DFT results

At the HSE06+D3 level, NaInS2 [Pmc21] shows a calculated minimum direct band gap of 2.85 eV and a calculated density of 3.27 g/cm3. According to DFT-HSE06, KCN [R3m] has a calculated minimum direct band gap of 7.25 eV, a calculated density of 1.80 g/cm3 and an energy above the convex hull of competing phases of 148 meV/atom. Experimentally, KCN (Fm-3m) has a density of 1520 kg/m³ (289 K). According to DFT-HSE06, LiBeAs [P4/nmm] has a calculated minimum direct band gap of 1.91 eV, a calculated density of 3.52 g/cm3 and an energy above the convex hull of competing phases of -125 meV/atom. As measured, it has a density of 3.41 g/cm³ (ZrSiS type, single crystal). According to DFT-r2SCAN, Mg3WO6 [R3] has a calculated minimum direct band gap of 3.92 eV. According to DFT-HSE06, VO2F (vanadium dioxide fluoride) [P1] has a calculated minimum direct band gap of 3.18 eV. According to DFT-HSE06, NiAs-type manganese monoselenide [P63/mmc] has a calculated minimum direct band gap of 2.70 eV and a calculated density of 5.49 g/cm3. As measured, MnSe (F-43m) has a band gap of 3.4 eV (film). As measured, MnSe (cubic, Fm-3m) has a density of 5.45 g/cm³ (298 K). According to DFT-HSE06, KI3Cl2 [Cmcm] has a calculated minimum direct band gap of 2.39 eV. At the DFT-HSE06 level, CdSiN2 [I-42d] shows a calculated minimum direct band gap of 3.61 eV, a calculated density of 5.97 g/cm3 and an energy above the convex hull of competing phases of 91 meV/atom. According to DFT-HSE06, PbBeSiO4 [Cc] has a calculated minimum direct band gap of 5.40 eV. According to DFT-HSE06, Tl2SnF6 [P-3m1] has a calculated minimum direct band gap of 5.44 eV. According to DFT-r2SCAN, Ti3O4F4 [P-4m2] has a calculated minimum direct band gap of 2.63 eV. At the r2SCAN+rVV10 level, CaPbTi2O6 [Amm2] shows a calculated minimum direct band gap of 2.51 eV. At the DFT-HSE06 level, Na3BF6 [Fm-3m] shows a calculated minimum direct band gap of 8.81 eV. According to DFT-HSE06, Sm2Hf2O7 [Fd-3m] (remark: 4f levels left out) has a calculated minimum direct band gap of 5.22 eV. At the DFT-HSE06 level, Li2CeBr6 [C2/m] shows a calculated minimum direct band gap of 2.27 eV. According to DFT-HSE06, K3Be2F7 [C2221] has a calculated minimum direct band gap of 9.27 eV. At the r2SCAN+rVV10 level, LiOH (anhydrous lithium hydroxide) [P4/nmm] shows a calculated minimum direct band gap of 4.89 eV. According to DFT-HSE06, SrHgS2 [R-3m] has a calculated minimum direct band gap of 3.84 eV. At the DFT-HSE06 level, TlSbAs4S2 [Pc] shows a calculated minimum direct band gap of 1.32 eV. According to DFT-HSE06, LiCu5Br6 [P3m1] has a calculated minimum direct band gap of 2.72 eV. At the r2SCAN+rVV10 level, TlInSe2 [P2/m] shows a calculated minimum direct band gap of 0.50 eV. In the lab, TlInSe2 (TlSe type, I4/mcm) shows a smallest direct gap of 1.36 eV (single crystal, forbidden direct transition fit, optical absorption). At the DFT-HSE06 level, LuMgF5 [C2/c] shows a calculated minimum direct band gap of 9.38 eV. At the DFT-HSE06 level, LiNbO3-type zinc tin trioxide [R3c] shows a calculated minimum direct band gap of 3.20 eV. In experiments on it, the band gap is 3.4 eV. According to DFT-HSE06, AlI3 (aluminium triiodide) [P21/c] has a calculated minimum direct band gap of 4.02 eV. According to DFT-HSE06, LiBaBr3 [Ama2] has a calculated minimum direct band gap of 5.50 eV. According to DFT-HSE06, LiAlC [Pnma] has a calculated minimum direct band gap of 1.66 eV. According to DFT-HSE06, RbCaRhH6 [F-43m] has a calculated minimum direct band gap of 4.27 eV. According to DFT-HSE06, Cs3Nb2Cl15 [P321] has a calculated minimum direct band gap of 2.45 eV. According to DFT-HSE06, Li4TiO4 (lithium orthotitanate) [Cmcm] has a calculated minimum direct band gap of 6.53 eV. According to r2SCAN+rVV10, SiBr2 [Pnma] has a calculated minimum direct band gap of 1.96 eV. At the DFT-HSE06 level, ZnIBr [Cc] shows a calculated minimum direct band gap of 4.04 eV. At the DFT-HSE06 level, Be2GeO4 [I-42d] shows a calculated minimum direct band gap of 6.05 eV, a calculated density of 4.25 g/cm3 and an energy above the convex hull of competing phases of 74 meV/atom. As measured, Be2GeO4 (R-3) has a density of 3.868 g/cm³.